First-principles data

DFT (r2SCAN) predicts that CaCu3PdZn2 (Fmm2) (-1.6% biaxial strain in the (001) plane) has a strain energy of 4.729 meV atom⁻¹ and a mean in-plane normal stress in the tension-positive convention of -3.170 GPa.
DFT (r2SCAN) gives hexagonal Ag3Sn (P6_3/mmc) a DOS within ~0.2 eV of EF of 0.264 states/eV per atom.
HSE06+D3(BJ) predicts that ZrP2O6H2 (P-3m1) has a mean atomic volume of 12 Å3/atom. Experimentally, ZrP2O6H2 (P-3m1) has a volume of 12.89 Å³/atom (diffraction).
DFT (r2SCAN) predicts that monoclinic Co2HfZr2S8 (C2/m) (remark: doubtful: a missing or small moment may come from starting with too little spin, or none) has a mean atomic volume of 19 Å3/atom.
DFT-PBEsol gives CsDyO2 (R-3m) (on the lattice of RbDyO2) (remark: doubtful: the average over energy may be far from the value at the Fermi level itself, and can even change the other way) a DOS within ~0.2 eV of EF of 1.246 states/eV per atom.
rev-vdW-DF2 gives monoclinic MgAs4Se8 (C2/m) (remark: doubtful: the cells may differ in a second way, such as a distortion that only some of them made, so their differences needn't come from the stated change) a formation energy of -0.1 eV atom⁻¹.
r²SCAN+rVV10 gives trigonal Na3CrF6 (sodium hexafluorochromate(III)) (P-31c) (remark: doubtful: it includes the strain energy of another functional's geometry) a formation energy of -3.1 eV atom⁻¹.
hybrid DFT (HSE06) predicts that rhombohedral Sc4RhCo2Hg (R-3m) (remark: doubtful) has a formation energy of -0.7 eV atom⁻¹.
DFT (r2SCAN) gives cubic PuSi (plutonium monosilicide) (F-43m) (remark: not the ground state) a formation energy of 0.7 eV atom⁻¹.
DFT-PBEsol predicts that hexagonal TaC (tantalum carbide) (P6_3/mmc) (starting prototype: wurtzite) has a formation energy of -0.4 eV atom⁻¹. Measurements on TaC (cubic, Fm-3m) find a formation enthalpy of -143.1 kJ/mol, or -0.7416 eV/atom (298 K).
DFT (r2SCAN) predicts that CoCu3Al8 (C222) has a mean atomic volume of 14 Å3/atom.
hybrid DFT (HSE06) predicts that rhombohedral TlZnCdBO3Cl2 (R3) (at a pressure of 0.5 GPa) has a mean atomic volume of 23 Å3/atom.